Simulation summary

DFT (PBE) gives PbGeSi₁₄ [P4̄2m] a VRH shear modulus G of 54.15 GPa, a Hill-averaged Young's modulus of 132.3 GPa, a C11 of 133.5 GPa, a C12 of 51.59 GPa, a C13 of 51.64 GPa and a C33 of 136.0 GPa.
DFT (PBEsol) predicts that TiMoN2 [Pmm2] (+2% biaxial strain in the (100) plane) has a strain energy Es of 17.14 meV atom⁻¹ and a half-trace of the in-plane stress tensor (compression negative) of 14.05 GPa.
BLYP gives cuprite (Cu₂O) a volume per atom of 14 Å3/atom. Experimentally, it has a volume of 12.97 Å³/atom (diffraction).
MEAM (force field) predicts that Pt₃Fe [P4/mmm] (+1.5% isotropic strain within the (001) plane) has a strain energy Es of 4.159 meV atom⁻¹ and a half-trace of the in-plane stress tensor (compression negative) of 2.969 GPa.